La3FeAl2O9 (P4/mmm, tetragonal), at 8 GPa
functional: PBEsol
average volume per atom: 11 A^3/atom

Ir2Cu (I4/mcm, tetragonal)
functional: LDA (VWN)
average DOS within approximately ±0.2 eV of the Fermi level: 1.400 states/eV per atom

Ta3WS8 (Imm2, orthorhombic), +2.4% biaxial strain in (010), no Poisson relaxation
functional: PBE+D3(BJ)
average nearest-neighbor distance: 2.462 Å
distance from sulfur to the closest atom in its first coordination shell: 2.437 Å
maximum distance from S to its first-shell neighbors: 2.490 Å

pyrite-type RuTe2
functional: PET-OMat-S (machine-learned potential)
average volume per atom: 22 A^3/atom
observed: volume 21.75 Å³/atom (diffraction)

HfTaNb4N6 (Pm, monoclinic), uniaxial [010] strain of -2.4%
functional: PBEsol
remark: doubtful: it relaxed to a cell whose proportions differ from the given one's by over 8%
calculated E_gap: 0.0 eV

Pb2TiHfO6 (Pmm2, orthorhombic), (001) plane strained biaxially by -2%
functional: LDA
maximum distance from Ti to its first-shell neighbors: 1.985 Å
strain perpendicular to the (001) plane: 3.077 %

KLaNb2O6 (P4/mmm, tetragonal), (100) plane strained biaxially by +0.5%
functional: PBE
calculated E_gap: 0.0 eV

Rb2PtC2 (P-3m1, trigonal)
functional: PET-MAD-S 1.6 (machine-learned potential)
average volume per atom: 26 A^3/atom
observed: volume 26.08 Å³/atom (diffraction)

Ni4SiGe3 (Pmn21), -3% uniaxial strain along [001]
functional: SCAN
average DOS within approximately ±0.4 eV of the Fermi level: 0.270 states/eV per atom

SmO (Fm-3m), at 3 GPa
functional: PBE
remark: without LO-TO splitting
highest-frequency Γ mode without LO–TO splitting: 289 cm⁻¹

L12 TiZn3
functional: LDA
average DOS within approximately ±0.2 eV of the Fermi level: 0.756 states/eV per atom
Fermi-surface average of v_F: 3.601 10⁵ m/s

ZrNbNi2 (Pm)
functional: LDA
calculated E_gap: 0.0 eV